Calculated properties

| formula | symmetry | system | method | remark | theoretical smallest valence-to-conduction band gap at the same k-point [eV] | observed |
|---|---|---|---|---|---|---|
| wurtzite SiGe | P63mc | - | LDA | - | 0.359 | - |
| Zn2SnSiO6 | R3 | +2.4% biaxial strain in the (0001) plane | HSE06@PBE | - | 3.918 | - |
| tetragonal CZTS | I-4, no. 82 | - | PBE | doubtful: the gap is so narrow that the bands may be crossed or inverted | 0.046 | - |
| monoclinic Al6N5P | Cm, no. 8 | in the Ga6N5P lattice | HSE06 | - | 1.307 | - |
| orthorhombic ScPb2NbO6 | Amm2, no. 38 | -1.5% equibiaxial strain in (001), other strain components zero | HSEsol | - | 3.721 | unstrained ScPb2NbO6 (alloy, Pm-3m): band gap = 3.2 eV (optical absorption edge) |
| trigonal Ga5Al3N8 | P3m1, no. 156 | uniaxial [1-100] strain of +1%, laterally clamped | PBEsol | - | 2.349 | - |
| orthorhombic Ba2ZrTiO6 | Pmm2, no. 25 | P = 6 GPa | PBEsol+U | - | 2.914 | - |
| GeSi2N4 | Cc | -0.75% biaxial strain in the (001) plane | HSE06@PBE | - | 5.178 | - |